Calculated properties

Al4PAs2Sb (space group Pm) by DFT-PBE => mean distance from the Al site to its 4 nearest neighbours 2.514 Å
Ba₂ZrPbO₆ (space group P4/mmm) by SevenNet-l3i5 (machine-learned potential) => bulk modulus 126 GPa
CsGeCl₃ (space group R3m) by DFT-PBEsol (remark: doubtful) => static dielectric constant 20.4
RhCo₇ (space group Fmmm) by DFT-PBEsol => volume 11.0 Å³/atom
t-Te by DFT-r2SCAN => calculated smallest direct gap 0.321 eV; vs measured: band gap 0.34 eV (hexagonal)
B2 NiSi (space group Pm3̄m) by DFT-PBEsol => density of states within about 0.2 eV of the Fermi level 0.283 states/eV per atom, mean Fermi velocity 6.971 10⁵ m/s
ordered Si₀.₅Ge₀.₂₅Sn₀.₂₅ (space group R3m), +1% [0001] uniaxial strain by DFT-PBE => volume 25.0 Å³/atom
TaNb₅N₆ (space group P6̄2m), +1.6% biaxial strain parallel to (0001) by DFT-PBEsol => strain normal to the (0001) plane -0.903 %
SnSi6C7 (space group R3m), -2.4% uniaxial strain along [0001] by GFN1-xTB (tight binding) => calculated smallest direct gap 2.756 eV
InGaAsSb (space group Pmm2) by PET-OMAD-S (machine-learned potential) => volume 28.4 Å³/atom
CsK₂ScV₂O₈ (space group P3̄m1), -2% [112̄0] uniaxial strain by DFT-PBE => volume 16.6 Å³/atom
Zn₄HfSiO₈ (space group I4̄) by SevenNet-0 (machine-learned potential) => elastic constant C44 33.71 GPa, Poisson's ratio (Hill average) 0.384, longitudinal speed of sound in a polycrystal 5.253 km/s, transverse speed of sound in a polycrystal 2.283 km/s, elastic Debye temperature 326.9 K
NbP (space group I41md), -3% biaxial strain in the (001) plane by DFT-r2SCAN => volume 15.4 Å³/atom
ordered PdSe₀.₅Te₀.₅, sheet by DFT-PBE (remark: doubtful) => work function 4.76 eV
Sc₂TaNbN₄ (space group P3m1), P3m1 chemical order, 20% hetero-pairs by DFT-PBE => density 7.898 g/cm³, mean distance to the nearest neighbour 2.198 Å
GaB₇N₄P₄ (space group Pmm2), P = 2 GPa by GFN1-xTB (tight binding) => volume 11.9 Å³/atom
TaWSSe₃ (space group Pm), uniaxial ε_[100] = +3%, ε⊥ = 0 by r2SCAN+D3(BJ) => mean distance to the nearest neighbour 2.505 Å, shortest distance from W to its first shell of neighbours 2.433 Å, longest distance from W to its first shell of neighbours 2.586 Å
ordered Ta₂.₅Nb₀.₅Sb (space group P4̄m2), -2% biaxial strain parallel to (001) by PET-OMAD-S (machine-learned potential) => volume 17.5 Å³/atom
AlCu (space group P6̄m2) by DFT (LDA) => volume 12.9 Å³/atom; vs measured: AlCu (C2/m): volume 14.03 Å³/atom (diffraction)
AlOCl, sheet, at the lattice parameters of FeOCl by DFT-r2SCAN => ionization energy 8.54 eV
TiPtTe₄ (space group P2/m) by PBE+D3(BJ) => net magnetic moment 0.04 μB/atom
SrCaPb₂O₆ (space group I4̄2m) by MACE-MPA-0 (machine-learned potential) (remark: without LO-TO splitting) => highest zone-center phonon frequency 659 cm-1
CaAu₂Si₂ (space group I4/mmm), at the lattice parameters of CaNi₂Si₂ by DFT-PBEsol => resistivity times mean free path, ρλ (along c) 10.43 10⁻¹⁶ Ω m²
Pb₂ZnS₂Te (space group I4mm), P = 4.5 GPa by DFT-PBE => density of states within about 0.2 eV of the Fermi level 0.215 states/eV per atom
BiSbS₃ (space group C2), +2% biaxial strain parallel to (001) by DFT-PBEsol => lattice constant a 10.10 Å, lattice constant b 7.593 Å, lattice constant c 6.867 Å, density 5.623 g/cm³, mean distance to the nearest neighbour 2.558 Å, shortest distance from Bi to its first shell of neighbours 2.626 Å
MnFe₂Pd₄Ni₅ (space group Pmm2), -2% biaxial strain parallel to (001) by DFT-r2SCAN => net magnetic moment 1.25 μB/atom
In₅GaAs₆ (space group Pm), ε_biax = +1.5% in the (010) plane, all other strains zero by DFT-PBE => mean distance to the nearest neighbour 2.640 Å, shortest distance from Ga to its first shell of neighbours 2.545 Å, longest distance from Ga to its first shell of neighbours 2.593 Å
delta-TaN (space group Fm-3m) by DFT-PBEsol => density of states within about 0.2 eV of the Fermi level 0.365 states/eV per atom, mean Fermi velocity 10.38 10⁵ m/s
epsilon-Ag₃Sn (space group Pmmn), +0.8% [001] uniaxial strain by DFT-PBE => volume 19.5 Å³/atom; vs measured: unstrained Ag3Sn (Pmmn): volume 18.49 Å³/atom (diffraction)
BaTaNb₂O₆ (space group Amm2) by DFT (LDA) => volume 12.6 Å³/atom
GaSb, ε_biax = +3% in the (001) plane, all other strains zero by SevenNet-0 (machine-learned potential) => energy relative to the unstrained cell 14.01 meV/atom, mean in-plane stress, positive in tension 2.297 GPa
cubic double perovskite MgSr₂TeO₆ by LAK (remark: doubtful) => hole mass (harmonic mean over directions) 1.149 m_e